Calculated properties

1. PdCoFe₂ (Cmmm): DFT (PBEsol) lattice constant a 5.575 Å, lattice constant b 12.80 Å, lattice constant c 2.715 Å, density 9.500 g/cm³, mean distance to the nearest neighbour 2.428 Å, shortest distance from Pd to its first shell of neighbours 2.597 Å
2. Cs2U2O7 (C2/m), +0.75% biaxial strain in the (001) plane: DFT (r2SCAN) lattice constant a 14.68 Å, lattice constant b 4.369 Å, lattice constant c 7.511 Å, density 6.433 g/cm³, mean distance to the nearest neighbour 2.157 Å, shortest distance from O to its first shell of neighbours 1.848 Å
3. wolframite indium orthotantalate (P2/c): hybrid DFT (HSE06) lattice constant a 4.840 Å, lattice constant b 5.803 Å, lattice constant c 5.168 Å, density 8.233 g/cm³, mean distance to the nearest neighbour 1.962 Å [experiment: a = 4.829, b = 5.779, c = 5.159 Å (powder XRD, on the paper's own axes)]
4. Nb₁₀Ta (C2/m), under 5 GPa: DFT (r2SCAN) lattice constant a 16.68 Å, lattice constant b 3.268 Å, lattice constant c 7.314 Å, density 9.576 g/cm³, mean distance to the nearest neighbour 2.824 Å, shortest distance from Nb to its first shell of neighbours 2.817 Å
5. Np2Te5 (P42/nmc), +1% uniaxial strain along [110]: DFT (PBEsol) lattice constant a 5.945 Å, lattice constant c 10.96 Å, density 9.538 g/cm³, mean distance to the nearest neighbour 2.996 Å, shortest distance from Te to its first shell of neighbours 2.901 Å, longest distance from Te to its first shell of neighbours 3.382 Å
6. Al₆W₂Ti (C222), under 6 GPa: DFT (r2SCAN) lattice constant a 4.817 Å, lattice constant b 8.318 Å, lattice constant c 6.737 Å, density 7.104 g/cm³, mean distance to the nearest neighbour 2.599 Å
7. Ti₂Sc₂O₇ (Fd3̄m): DFT (r2SCAN) lattice constant a 9.818 Å, density 4.178 g/cm³, mean distance to the nearest neighbour 1.987 Å
8. TiSi3NbC5 (P3m1), +1% uniaxial strain along [0001]: DFT (r2SCAN) lattice constant a 3.176 Å, lattice constant c 13.44 Å, density 4.030 g/cm³, mean distance to the nearest neighbour 1.938 Å, shortest distance from Nb to its first shell of neighbours 2.023 Å, longest distance from Nb to its first shell of neighbours 2.187 Å
9. Mn23C6 (Fm-3m), at 4.5 GPa: DFT (PBEsol) (remark: doubtful) lattice constant a 10.19 Å, density 8.392 g/cm³, mean distance to the nearest neighbour 2.059 Å, shortest distance from C to its first shell of neighbours 2.016 Å, longest distance from C to its first shell of neighbours 2.036 Å, change in volume -1.618 % [experiment: Mn23C6 (Cr23C6 type, Fm-3m) at ambient pressure: a = 10.61 Å (X-ray diffraction); Mn23C6 (Fm-3m) at ambient pressure: density = 7.53 g/cm³ (X-ray density)]
10. Ba4O3 (R-3m), at 4 GPa: DFT (r2SCAN) lattice constant a 3.847 Å, lattice constant c 39.62 Å, density 5.858 g/cm³, mean distance to the nearest neighbour 2.637 Å
11. AlMo₄Ti (C2/m), ε_[001] = -1.5%, uniaxial: DFT (r2SCAN) lattice constant a 9.862 Å, lattice constant b 3.183 Å, lattice constant c 6.223 Å, density 8.177 g/cm³, mean distance to the nearest neighbour 2.651 Å, shortest distance from Mo to its first shell of neighbours 2.610 Å
12. C6H10INO2 (P-1), at 4 GPa: r2SCAN+D3(BJ) lattice constant a 5.307 Å, lattice constant b 6.054 Å, lattice constant c 11.38 Å, density 2.563 g/cm³, mean distance to the nearest neighbour 1.178 Å, shortest distance from N to its first shell of neighbours 1.023 Å [experiment: C6H10INO2 (P-1): a = 6.165, b = 6.762, c = 11.761 Å (single crystal, 293 K, single-crystal X-ray diffraction, on the paper's own axes)]
13. NiTiO₃ (nickel titanium oxide) (R32), under biaxial strain of -3% in the (0001) plane: DFT (r2SCAN) (remark: not the ground state) lattice constant a 4.853 Å, lattice constant c 28.42 Å, density 5.314 g/cm³, mean distance to the nearest neighbour 1.935 Å, shortest distance from O to its first shell of neighbours 1.917 Å, longest distance from O to its first shell of neighbours 2.106 Å [experiment: unstrained NiTiO3 (R-3): density = 5.08 g/cm³]
14. ordered Zr₀.₅Ti₀.₅GeO₄ (I4̄), under biaxial strain of -1.2% in the (001) plane: hybrid DFT (HSE06) lattice constant a 4.712 Å, lattice constant c 10.55 Å, density 5.846 g/cm³, mean distance to the nearest neighbour 1.806 Å, shortest distance from Zr to its first shell of neighbours 2.074 Å, longest distance from Zr to its first shell of neighbours 2.293 Å
15. LaRh2P (Cmmm): DFT (PBEsol) lattice constant a 3.974 Å, lattice constant b 17.91 Å, lattice constant c 4.013 Å, density 8.737 g/cm³, mean distance to the nearest neighbour 2.498 Å
16. WCrSi4C6 (P3m1), +1.6% biaxial strain in the (0001) plane: DFT (PBEsol) lattice constant a 3.140 Å, lattice constant c 15.69 Å, density 5.210 g/cm³, mean distance to the nearest neighbour 1.919 Å, shortest distance from Si to its first shell of neighbours 1.895 Å, longest distance from Si to its first shell of neighbours 1.940 Å
17. C8H10N14O4 (P-1), -2% biaxial strain in the (001) plane: HSE06+D3 lattice constant a 5.265 Å, lattice constant b 6.723 Å, lattice constant c 10.63 Å, density 1.744 g/cm³, mean distance to the nearest neighbour 1.176 Å, shortest distance from H to its first shell of neighbours 1.015 Å
18. Na₆Si₂O₇ (hexasodium disilicate) (P2/c), under biaxial strain of -1% in the (001) plane: DFT (r2SCAN) lattice constant a 8.237 Å, lattice constant b 5.175 Å, lattice constant c 10.29 Å, density 2.624 g/cm³, mean distance to the nearest neighbour 1.871 Å, shortest distance from Na to its first shell of neighbours 2.221 Å
19. Pt₇VGe₂ (I4/mmm): DFT (PBEsol) lattice constant a 3.896 Å, lattice constant c 20.67 Å, density 16.53 g/cm³, mean distance to the nearest neighbour 2.577 Å
20. Pb4SSeTe2 (Cmmm): hybrid DFT (HSE06) lattice constant a 8.926 Å, lattice constant b 12.64 Å, lattice constant c 4.468 Å, density 7.875 g/cm³, mean distance to the nearest neighbour 3.120 Å
21. CuWBa₂O₆ (I4/mmm), under biaxial strain of -1% in the (001) plane: DFT (r2SCAN) lattice constant a 5.500 Å, lattice constant c 8.873 Å, density 7.646 g/cm³, mean distance to the nearest neighbour 2.098 Å, shortest distance from Cu to its first shell of neighbours 1.962 Å, longest distance from Cu to its first shell of neighbours 1.962 Å
22. ordered Y₂Si₂.₅Ge₀.₅ (C2/m), ε_[001] = +0.5%, uniaxial: DFT (r2SCAN) lattice constant a 7.246 Å, lattice constant b 8.442 Å, lattice constant c 7.262 Å, density 4.641 g/cm³, mean distance to the nearest neighbour 2.688 Å, shortest distance from Si to its first shell of neighbours 2.404 Å
23. NaAgMnTe2 (Cm), at 0.5 GPa: DFT (r2SCAN) lattice constant a 7.838 Å, lattice constant b 4.533 Å, lattice constant c 7.629 Å, density 5.403 g/cm³, mean distance to the nearest neighbour 2.845 Å, shortest distance from Mn to its first shell of neighbours 2.732 Å
24. CuFeS₂ (copper iron disulfide) (I4̄), ε_[001] = +1.5%, uniaxial: DFT (PBEsol) lattice constant a 5.124 Å, lattice constant c 10.34 Å, density 4.490 g/cm³, mean distance to the nearest neighbour 2.210 Å, shortest distance from S to its first shell of neighbours 2.193 Å, longest distance from S to its first shell of neighbours 2.257 Å [experiment: unstrained CuFeS2 (chalcopyrite, I-42d): density = 4.18 g/cm³ (X-ray density)]